Simulation summary

Ag$_{2}$GeSiSe$_{4}$ (Fmm2) / SevenNet-l3i5 (machine-learned potential) / lowest q = 0 optical phonon frequency ν$_{opt}$ (minus sign if imaginary): 25.95 cm⁻¹
MgSiF$_{6}$ (Fm-3m) / LDA / heat of formation: -3.6 eV per atom
Y-Cu-Zn compound YCu$_{4}$Zn$_{2}$ (I4/mmm) / PBEsol / average volume per atom: 14 A^3/atom
CsI$_{2}$ (cesium iodide) (C2/m), -1% isotropic strain within the (100) plane / PBEsol / lowest q = 0 optical phonon frequency ν$_{opt}$ (minus sign if imaginary): 13.04 cm⁻¹ / average high-frequency dielectric constant: 4.702 / orientationally averaged refractive index in the long-wavelength limit: 2.168
CaVB$_{4}$ (calcium vanadium boride) (P6/mmm) / PBEsol / in-plane ρ$_{0}$ × λ (⊥ c): 10.09 10⁻¹⁶ Ω m² / c-axis resistivity scaling figure of merit (ρ$_{0λ}$): 19.27 10⁻¹⁶ Ω m² / Hill-averaged Poisson ratio: 0.130 / polycrystalline longitudinal elastic wave velocity v$_{l}$: 10.61 km s⁻¹ / transverse elastic wave velocity in the polycrystal: 6.916 km s⁻¹ / Debye temperature Θ$_{D}$ from the average sound velocity: 1067 K
LiTlCd2F4Cl2 (I4mm), at 1 GPa / PET-OMat-S (machine-learned potential) (remark: without LO-TO splitting) / highest phonon wavenumber at q = 0 (without LO–TO splitting): 434 cm⁻¹
In-Bi compound InBi (P4/nmm) / LDA / average volume per atom: 29 A^3/atom; vs observed: volume = 29.88 Å³/atom (diffraction)
Sc-Rh-Zn compound Sc$_{2}$RhZn (Fm-3m) / PET-OMAD-S (machine-learned potential) / lowest q = 0 optical phonon frequency ν$_{opt}$ (minus sign if imaginary): 101.2 cm⁻¹
spinel ZnGa$_{2}$O$_{4}$ (Fd-3m), uniaxial strain ε = -1.5% along [111] / PBEsol / static dielectric constant ε$_{0}$: 11; vs observed: unstrained ZnGa2O4 (Fd-3m): static permittivity = 10.5 (microwave Hakki-Coleman resonator)
L12 TiPd$_{3}$ / MS1 / calculated band-gap energy: 0.0 eV
In3Al2As4Sb (Imm2) / PBEsol / heat of formation: -0.2 eV per atom
CaReBr5Cl (P1) / r2SCAN (remark: not the ground state) / magnetic moment: 0.4 μ_B/atom
NiBi2 (C2/m) / r2SCAN / mean density of states in a window of roughly ±0.2 eV centred on E$_{F}$: 0.457 states/eV per atom
RaNiBr$_{6}$ (radium nickel bromide) (R-3m), lattice parameters set to RaPdBr$_{6}$ values / SOGGA (remark: without LO-TO splitting) / highest phonon wavenumber at q = 0 (without LO–TO splitting): 253 cm⁻¹
Ba$_{2}$CaNbO$_{6}$ (barium calcium niobium oxide) (C2/m) / PBEsol / lowest q = 0 optical phonon frequency ν$_{opt}$ (minus sign if imaginary): 45.39 cm⁻¹
Mo$_{3}$S$_{3}$Se$_{2}$Te (Cm) / HSE06+D3(BJ) / average volume per atom: 18 A^3/atom